First-principles data

Formula, Space group, System, Theory, Remark, Result, experimental value
BeCd2ZnSe4, Pm, -, revPBE, -, volume 25.9 Å³/atom, -
Hf₃MoTi₂N₆, "C2/m, no. 12", -, PET-OMAD-S (machine-learned potential), -, lowest optical phonon at the zone centre (negative if imaginary) -118.8 cm⁻¹, -
WC-type tungsten mononitride, -, -, PBE, -, density of states within about 0.2 eV of the Fermi level 0.530 states/eV per atom; mean Fermi velocity 6.909 10⁵ m/s; shear modulus (Hill average) 165.3 GPa; Young's modulus (Hill average) 432.5 GPa; elastic constant C11 646.0 GPa; elastic constant C12 189.5 GPa, WN (phase not stated): Young's modulus = 390 GPa (single crystal)
bismuth tantalate (BiTaO₄), "I4₁/a, no. 88", -, PBE, -, mean electron mass 1.17 m_e, -
PtNi₃GeSi₃, "Pm, no. 6", [010] axis strained uniaxially by +1.2%, PBEsol, -, "density of states within about 0.2 eV of the Fermi level 0.300 states/eV per atom; energy relative to the unstrained cell 0.696 meV/atom; uniaxial stress, positive in tension 1.558 GPa", -
HfNbN₂, "C2/m, no. 12", -, AM05, doubtful: it includes the strain energy of another functional's geometry, energy relative to the C2/m order 18.13 meV/atom, -
NaAg2AsS4, I-42m, -, LDA, -, hole mass (harmonic mean over directions) 0.642 m_e, -
ordered NiSi₀.₁₂₅Ge₀.₈₇₅, "Pm, no. 6", -, SevenNet-0 (machine-learned potential), -, shear modulus (Hill average) 31.35 GPa; Young's modulus (Hill average) 87.33 GPa, -
diindium pentatelluride (In₂Te₅), "I4/m, no. 87", [001] axis strained uniaxially by +1.5%, CHGNet 0.3.0 (machine-learned potential), -, volume 37.1 Å³/atom, unstrained In2Te5 (C2/c): volume = 35.19 Å³/atom (diffraction)
spinel GeFe₂O₄, -, [111] axis strained uniaxially by +1.6%, PBE, -, theoretical band gap 0.00 eV, "unstrained GeFe2O4 (spinel, Fd-3m): optical gap = 2.3 eV (single crystal, approximate, optical absorption edge)"
CdHgSnTe₄, "I-4, no. 82", -, PET-OMat-S (machine-learned potential), -, volume 36.8 Å³/atom, -
wurtzite gallium phosphide, -, "ε = -2.4% along [0001], all other strain components zero", HSE06@PBE, -, theoretical band gap 1.98 eV, "GaP (P63mc): band gap = 2.19 eV (nanostructure, film, 10 K, photoluminescence excitation)"